formula & space group & method & result & experiment \\
\hline
cubic Ru2GaSn & Fm-3m & DFT-r2SCAN & plasma frequency 6.27 eV; rms Fermi velocity 8.87 ×10⁵ m/s; resistivity times mean free path 11.3 ×10⁻¹⁶ Ω m² & - \\
NiCuAuZn & F-43m & DFT-r2SCAN & plasma frequency 7.30 eV; rms Fermi velocity 8.15 ×10⁵ m/s; resistivity times mean free path 7.53 ×10⁻¹⁶ Ω m² & - \\
tetragonal BaCoGa & P4/nmm & r²SCAN+rVV10 & plasma frequency 2.04 eV; rms Fermi velocity 2.84 ×10⁵ m/s; resistivity times mean free path 35.7 ×10⁻¹⁶ Ω m²; lowest plasma frequency 1.58 eV; highest plasma frequency 2.24 eV; resistivity times mean free path along best axis 31.2 ×10⁻¹⁶ Ω m² & - \\
tetragonal Ti2Fe2Ir2ZnAl & P-4m2 & DFT-r2SCAN & plasma frequency 2.45 eV; rms Fermi velocity 3.56 ×10⁵ m/s; resistivity times mean free path 32.3 ×10⁻¹⁶ Ω m²; lowest plasma frequency 1.34 eV; highest plasma frequency 2.85 eV; resistivity times mean free path along best axis 25.2 ×10⁻¹⁶ Ω m² & - \\
orthorhombic Ru3AlGe2 & Cmmm & DFT-r2SCAN & plasma frequency 5.82 eV; rms Fermi velocity 8.51 ×10⁵ m/s; resistivity times mean free path 13.0 ×10⁻¹⁶ Ω m²; lowest plasma frequency 5.01 eV; highest plasma frequency 6.28 eV; resistivity times mean free path along best axis 11.5 ×10⁻¹⁶ Ω m² & - \\
hcp elemental iron & - & DFT-r2SCAN & plasma frequency 6.87 eV; rms Fermi velocity 4.65 ×10⁵ m/s; resistivity times mean free path 6.38 ×10⁻¹⁶ Ω m²; lowest plasma frequency 6.86 eV; highest plasma frequency 6.90 eV; resistivity times mean free path along best axis 5.39 ×10⁻¹⁶ Ω m² & Fe (Im-3m): plasma energy = 4.09 eV (Drude fit by eye to infrared optical constants) \\
monoclinic AgSn2Sb3 & Cc & r²SCAN+rVV10 & plasma frequency 0.96 eV; rms Fermi velocity 4.57 ×10⁵ m/s; resistivity times mean free path 258 ×10⁻¹⁶ Ω m²; lowest plasma frequency 0.69 eV; highest plasma frequency 1.26 eV; resistivity times mean free path along best axis 155 ×10⁻¹⁶ Ω m² & - \\
monoclinic Ti4Nb4Mo3 & C2/m & DFT-r2SCAN & plasma frequency 3.91 eV; rms Fermi velocity 2.94 ×10⁵ m/s; resistivity times mean free path 10.4 ×10⁻¹⁶ Ω m²; lowest plasma frequency 3.10 eV; highest plasma frequency 4.75 eV; resistivity times mean free path along best axis 6.91 ×10⁻¹⁶ Ω m² & - \\
orthorhombic Mg6Zn2Sn & Immm & DFT-r2SCAN & plasma frequency 5.29 eV; rms Fermi velocity 7.84 ×10⁵ m/s; resistivity times mean free path 14.7 ×10⁻¹⁶ Ω m²; lowest plasma frequency 4.62 eV; highest plasma frequency 5.70 eV; resistivity times mean free path along best axis 12.5 ×10⁻¹⁶ Ω m² & - \\
tetragonal La2PbSe & I41/amd & r²SCAN+rVV10 & plasma frequency 1.55 eV; rms Fermi velocity 3.79 ×10⁵ m/s; resistivity times mean free path 81.0 ×10⁻¹⁶ Ω m²; lowest plasma frequency 1.53 eV; highest plasma frequency 1.59 eV; resistivity times mean free path along best axis 73.4 ×10⁻¹⁶ Ω m² & - \\
orthorhombic ReFeP & Pnma & DFT-r2SCAN & plasma frequency 1.17 eV; rms Fermi velocity 1.53 ×10⁵ m/s; resistivity times mean free path 67.4 ×10⁻¹⁶ Ω m²; lowest plasma frequency 0.89 eV; highest plasma frequency 1.38 eV; resistivity times mean free path along best axis 53.4 ×10⁻¹⁶ Ω m² & - \\
Ti2RhSi2 & C2/m & DFT-r2SCAN & plasma frequency 2.67 eV; rms Fermi velocity 2.49 ×10⁵ m/s; resistivity times mean free path 19.3 ×10⁻¹⁶ Ω m²; lowest plasma frequency 2.33 eV; highest plasma frequency 3.19 eV; resistivity times mean free path along best axis 14.3 ×10⁻¹⁶ Ω m² & - \\